Ca2ZrPbO6 in P4/mmm by MACE-MPA-0 (machine-learned potential) (remark: without LO-TO splitting) => highest-frequency Γ mode without LO–TO splitting 777 cm^-1
Cs2AuCoF6 in Fm-3m by PET-OMat-S (machine-learned potential) => min. optical phonon freq. at Γ (imag. as negative) -141.6 cm^-1
akimotoite (MgSiO3) in R-3, at 2.5 GPa by PBE+D3 (remark: doubtful) => harmonic average of the effective mass of holes over crystal directions 2.388 mₑ
Hf2V2Si3Ge in Pm, +2.4% biaxial strain parallel to (001) by SCAN => N(E) within ~0.2 eV of EF 0.542 states/eV per atom
ordered Ga0.5Al0.5 in C2/m, +3% biaxial strain parallel to (001) by LAK => mean Fermi speed 13.84 10⁵ m/s
CaTi2SnO6 in P4/mmm by HSE06 => calculated bandgap energy 2.59 eV
ordered Sc0.5Ga0.5N in Pmmn by PBE => calculated bandgap energy 1.49 eV
LaAlTa2S8 in Cm, -3% biaxial strain parallel to (001), zero out-of-plane strain by HSE06@PBE => calculated bandgap energy 1.73 eV
SrSnZr2O6 in P4/mmm by GW (G0W0@PBE) => calculated bandgap energy 3.78 eV
Ni4Al2BiSb in Pm by PET-OMat-S (machine-learned potential) (remark: without LO-TO splitting) => highest-frequency Γ mode without LO–TO splitting 315 cm^-1
ordered AgCl0.5Br0.5 in R-3m, -3% biaxial strain parallel to (0001) by PBE0@PBE => calculated bandgap energy 2.82 eV
Si5GeN8 in Pm by PBE => mean atomic volume 10.9 Å^3/atom
CdSnO3 (cadmium metastannate) in R32, -3% biaxial strain parallel to (0001) by PBEsol => strain perpendicular to the (0001) plane 3.231 %
Sb2SSeTe in R3m, +1.5% biaxial strain in the (0001) plane, other dimensions held by GW (G0W0@PBE) => calculated bandgap energy 0.62 eV
ordered PbSe0.5Te0.5 in Pmc2_1, -1.5% biaxial strain parallel to (100) by MACE-MPA-0 (machine-learned potential) => E_strained − E_unstrained 2.377 meV/atom, mean in-plane stress (negative in compression) -0.783 GPa
ordered Sn0.5Ge0.5 in P6_3mc, under 0.5 GPa pressure by r²SCAN => mean atomic volume 28.5 Å^3/atom
Nb (niobium metal) in Im-3m by BLYP => N(E) within ~0.2 eV of EF 1.506 states/eV per atom, mean Fermi speed 5.632 10⁵ m/s, unscreened plasma energy averaged over polarisation directions 9.545 eV, ρ0λ averaged over transport directions 3.778 10⁻¹⁶ Ω m² [measured: plasma energy = 7.91 eV (from infrared Drude fit, optical), product of resistivity and mean free path = 3.7 10⁻¹⁶ Ω m² (the empirical constant of Goodman and Kuhn)]
W2Mo2Se3Te5 in P3m1, +2% uniaxial strain along [0001] by GLLB-SC => harmonic average of the effective mass of holes over crystal directions 0.719 mₑ
CoNi4Si10 in R-3m, under uniaxial strain of -1% in the [0001] direction by GFN1-xTB (tight binding) => E_strained − E_unstrained 0.329 meV/atom, uniaxial stress σ (positive in tension) -0.742 GPa
WMoS2Te2 in Cm, +1.5% biaxial strain parallel to (100) by HSE06@PBE => calculated bandgap energy 1.07 eV
Cs2HfS3 in P2_1/m, under uniaxial strain of -0.75% in the [001] direction by WC => calculated lowest direct bandgap 1.439 eV
BaSrTa2O6 in Amm2 by PBE (remark: doubtful: it includes the strain energy of another functional's geometry) => formation energy -2.69 eV atom⁻¹
Nb4CN2 in I4/mmm, +1.5% biaxial strain parallel to (001) by PBEsol => N(E) within ~0.2 eV of EF 0.478 states/eV per atom
Pb3LaTa3O12 in R3m, +1% uniaxial strain along [0001] by PBEsol (remark: doubtful: the result may have an error that comes from the set-up or the analysis) => average electron effective mass 0.77 mₑ